| Crystal | Symmetry | System | experiment | Theory | Remark | Calculated band gap [eV] |
|---|---|---|---|---|---|---|
| (010)-oriented Al5CoCu4 surface | C2/m | 8.0 Å film | - | r²SCAN | - | 0.00 |
| (11-20)-oriented GaInPSb surface | P3m1 | 8.4 Å film | - | r²SCAN | - | 1.16 |
| Y5Ru4Ni | P4/mmm | (101) surface, 13.2 Å film | - | HSE | - | 0.00 |
| (11-20)-oriented Ag2Ca4GaZn surface | R-3m | 10.3 Å film | - | r²SCAN | - | 0.00 |
| (010)-oriented Ag2BaTe2 surface | Pnma | 4.6 Å film | - | HISS | - | 2.46 |
| SrAu2AlSn | P4/nmm | - | - | GGA-PBEsol | - | 0.00 |
| Ag | Fm-3m | (311) surface, 9.8 Å film | bulk Ag (Fm-3m): band gap 0 eV (a metal, no gap) | GGA-PBEsol | - | 0.00 |
| (010)-oriented Ga2LaSr surface | P21/m | 6.5 Å film | - | HSE12s | - | 0.00 |
| (001)-oriented Ag2BaGeS4 surface | I222 | 8.0 Å film | bulk Ag2BaGeS4 (tetragonal, I-42m): band gap 2.02 eV | HSE | - | 2.81 |
| Sc8SnGe3N2 | Amm2 | - | - | GGA-PBEsol | - | 0.00 |
| (010)-oriented Al2CoNi2Ti surface | Cmmm | 12.4 Å film | - | HISS | - | 0.00 |
| Ti2Ag3 | I4/mmm | - | - | GGA-PBEsol | - | 0.00 |
| AsClTe | P63mc | ultrathin sheet, 5 layers | - | HISS | - | 0.00 |
| RhSn2 | - | film with its surfaces parallel to the (101) planes, about 11 Å thick, with Pb for the outermost Sn | - | GGA-PBEsol | - | 0.00 |
| (001)-oriented GeO2 surface | C2/m | 10.6 Å film | bulk GeO2 (rutile, P42/mnm): band gap 4.68 eV | HSE | - | 4.62 |
| (100)-oriented AlBCu2Se4 surface | I-4 | 8.1 Å film | - | HISS+SOC | doubtful: the cells may differ in a second way, such as a distortion that only some of them made, so their differences needn't come from the stated change | 2.50 |